Calculations on tetragonal In3P2As in No. 119 with PET-OMAD-S (machine-learned potential) yield a wavenumber of the lowest-lying optical phonon at the Brillouin zone centre (negative if imaginary) of 55.14 cm⁻¹. Calculations on trigonal Ge5C3 in No. 156 (at 4 GPa) with GFN1-xTB (tight binding) yield a density of states within about 0.2 eV of the Fermi energy of 0.399 states/eV per atom. Calculations on 3R-MoS2 in No. 160 (+1.2% [11-20] uniaxial strain) with GFN1-xTB (tight binding) (remark: doubtful: it relaxed to a cell whose proportions differ from the given one's by over 8%; without LO-TO splitting) yield a highest optical phonon frequency at Γ of 400 cm⁻¹. In experiments on unstrained MoS2 (P63/mmc), the highest zone-centre phonon is 470 cm⁻¹ (300 K, infrared reflectivity). With non-SCC DFTB+LJ (tight binding), we obtain for hexagonal BN in No. 187 a density of states within about 0.2 eV of the Fermi energy of 0.144 states/eV per atom. Calculations on tetragonal YPbPSe in No. 123 with MACE-MPA-0 (machine-learned potential) yield a bulk modulus of 63 GPa. With revPBE, we obtain for a sheet of Bi2Se2Te a conduction-band effective mass of 0.10 mₑ. With LDA, we obtain for GaBN2 in P-6m2 a heat of formation of -0.14 eV atom⁻¹. With PBEsol, we obtain for zinc-blende GaP in No. 216 (remark: without LO-TO splitting) a highest optical phonon frequency at Γ of 357 cm⁻¹. When it is measured, the highest zone-centre phonon is 364.8 cm⁻¹ (far-infrared ellipsometry). With PBEsol, we obtain for alpha-HAlO2 an atomic volume of 7.3 Å^3/atom. Experimentally, it has a volume of 7.38 Å³/atom (diffraction). With vdW-DF-cx, we obtain for vacancy-ordered double perovskite Cs2SnCl6 (biaxially strained by +1.2% in the (001) plane) a conduction-band effective mass of 0.55 mₑ. Calculations on Ag in Fm-3m with PBE yield an atomic volume of 17.8 Å^3/atom. When it is measured, the volume is 16.87 Å³/atom (diffraction). Calculations on tetragonal Ge3Si in No. 115 with PBEsol yield an atomic volume of 22.2 Å^3/atom.